{"compound": "Rh5Cu2", "space_group": "Immm", "system": "+2.4% uniaxial strain along [001], other dimensions held", "method": "PBEsol", "E(ε) − E(0) [meV per atom]": 9.063, "uniaxial stress (+ tensile, − compressive) [GPa]": 8.936}
{"compound": "Sr4Al2Ge2BiAs", "space_group": "Pm", "method": "mBEEF", "DOS within ~0.2 eV of EF [states/eV per atom]": 0.228}
{"compound": "K2NiCoH6", "space_group": "P-3m1", "method": "N12-SX", "magnetization M [μB per atom]": 0.1}
{"compound": "RbZnInCl6", "space_group": "P312", "method": "PBEsol", "volume per atom [Å^3/atom]": 29}
{"compound": "ZrPt5Co2", "space_group": "I4/mmm", "method": "EAM (force field)", "remark": "without LO-TO splitting", "highest-frequency Γ mode without LO–TO splitting [cm⁻¹]": 227}
{"compound": "C2H4O2SSe", "space_group": "Pc", "system": "at 4.5 GPa", "observed": "C2H4O2SSe (Pc): a = 5.62, b = 5.429 Å (single crystal, 173 K, single-crystal X-ray diffraction, on the paper's own axes)", "method": "r²SCAN+D3(BJ)", "length of lattice vector a [Å]": 5.224, "unit-cell edge length b [Å]": 5.105, "lattice parameter c [Å]": 8.244, "density ρ [g cm⁻³]": 2.919, "average nearest-neighbor distance [Å]": 1.279, "minimum first-shell distance around O [Å]": 1.446}
{"compound": "He", "space_group": "P63/mmc", "method": "HSE06+BSE", "electron–hole binding energy of the lowest direct excitonic state [eV]": 5.410, "energy of the first bright exciton [eV]": 15.11, "refractive index at 589 nm including excitonic effects": 1.139}
{"compound": "U2Ir2Sn", "space_group": "P4/mbm", "method": "r2SCAN", "computed band gap [eV]": 0.0}
{"compound": "Cs2CuAuCl2Br4", "space_group": "I4/mmm", "system": "-2% uniaxial strain along [100]", "method": "HSE06", "remark": "doubtful", "mh* (harmonic average over directions) [m_e]": 0.435}
{"compound": "MgCd3SSe3", "space_group": "P3m1", "method": "r2SCAN", "computed band gap [eV]": 1.5}
{"compound": "ScTi2Mn3", "space_group": "P4/mmm", "method": "PBEsol", "DOS within ~0.2 eV of EF [states/eV per atom]": 1.070, "near-EF spin polarization [%]": -69.83, "maximum local spin moment [μ_B]": 1.360}
{"compound": "MnFe6Pt", "space_group": "Pmm2", "method": "BEEF-vdW", "magnetization M [μB per atom]": 2.4}
{"compound": "CoNi2Ga3", "space_group": "P4/mmm", "method": "LAK", "remark": "doubtful: it includes the strain energy of another functional's geometry", "ΔHf [eV/atom]": -0.2}
{"compound": "PtPdNi2SiGe3", "space_group": "Pm", "method": "WC", "DOS within ~0.2 eV of EF [states/eV per atom]": 0.334}
{"compound": "AlAsSe", "space_group": "P21/m", "method": "rev-vdW-DF2", "volume per atom [Å^3/atom]": 26}
{"compound": "BaPbUCoO6", "space_group": "P4/nmm", "method": "PBEsol+U", "computed band gap [eV]": 0.5}
{"compound": "Sc3PtGaAl2SnGe", "space_group": "Ima2", "method": "PBEsol", "DOS within ~0.4 eV of EF [states/eV per atom]": 0.477}
{"compound": "V9O17", "space_group": "P-1", "system": "+0.75% biaxial strain in the (001) plane", "method": "r²SCAN-L", "remark": "doubtful: the cells may differ in a second way, such as a distortion that only some of them made, so their differences needn't come from the stated change", "DOS within ~0.4 eV of EF [states/eV per atom]": 0.468, "maximum local spin moment [μ_B]": 1.411}
{"compound": "RePt6Zn", "space_group": "P4/mmm", "method": "SCAN", "DOS within ~0.2 eV of EF [states/eV per atom]": 0.706}
{"compound": "In2GeCl6", "space_group": "P-3m1", "method": "SCAN+rVV10", "CBM effective mass [m_e]": 0.65}
{"compound": "TiCo4Pt", "space_group": "F-43m", "method": "r2SCAN", "remark": "doubtful", "DOS within ~0.2 eV of EF [states/eV per atom]": 1.102, "near-EF spin polarization [%]": -56.32, "GH [GPa]": 79.67, "Young's modulus E in the Hill approximation [GPa]": 212.0, "elastic constant C11 [GPa]": 307.1, "elastic constant C12 [GPa]": 158.8}
{"compound": "Mn2Rh3Sb", "space_group": "P-3m1", "system": "-1.5% biaxial strain in the (0001) plane", "method": "r2SCAN", "DOS within ~0.2 eV of EF [states/eV per atom]": 0.267, "near-EF spin polarization [%]": 69.95, "maximum local spin moment [μ_B]": 4.000, "E(ε) − E(0) [meV per atom]": 7.917, "mean in-plane stress σ∥ (positive = tensile) [GPa]": -5.653}
{"compound": "Ta4AlPb", "space_group": "I422", "method": "PET-OMAD-S (machine-learned potential)", "volume per atom [Å^3/atom]": 18}
{"compound": "KTiTe2", "space_group": "R3m", "method": "TM", "magnetization M [μB per atom]": 0.2}
{"compound": "YRu3AlSn", "space_group": "P-6m2", "method": "LDA", "volume per atom [Å^3/atom]": 18}
{"compound": "Fe7Sn", "space_group": "I4/mmm", "system": "-2% uniaxial strain along [001]", "method": "PBEsol", "length of lattice vector a [Å]": 4.055, "lattice parameter c [Å]": 11.66, "density ρ [g cm⁻³]": 8.827, "average nearest-neighbor distance [Å]": 2.462, "minimum first-shell distance around Sn [Å]": 2.571, "maximum first-shell Sn–neighbour separation r_max [Å]": 2.914}
{"compound": "Ru11Si5", "space_group": "Pm-3m", "system": "on the lattice of Fe11Si5", "method": "PBEsol+DMFT", "largest long-lived d-shell local moment in the paramagnetic state [μ_B]": 0.315, "largest equal-time local magnetic moment of any d shell [μ_B]": 1.513, "QP mass enhancement": 1.264}
{"compound": "calcite-type FeBO3", "system": "-2% uniaxial strain along [0001]", "method": "SevenNet-0 (machine-learned potential)", "E(ε) − E(0) [meV per atom]": 1.775, "uniaxial stress (+ tensile, − compressive) [GPa]": -3.053}
{"compound": "2H-BaNiO3", "space_group": "P63/mmc", "system": "-2% biaxial strain in the (0001) plane", "method": "r2SCAN", "computed Eg^dir [eV]": 1.602}
{"compound": "Mn4Pd5", "space_group": "I4/mmm", "system": "on the lattice of Mn4Co5", "method": "HSE03", "computed band gap [eV]": 0.0}
{"compound": "Cs2ZnCl3F2", "space_group": "Amm2", "system": "-0.5% uniaxial strain along [010]", "method": "r2SCAN", "volume per atom [Å^3/atom]": 27}
{"compound": "Cs2PdSe2", "space_group": "Immm", "method": "WC", "volume per atom [Å^3/atom]": 31}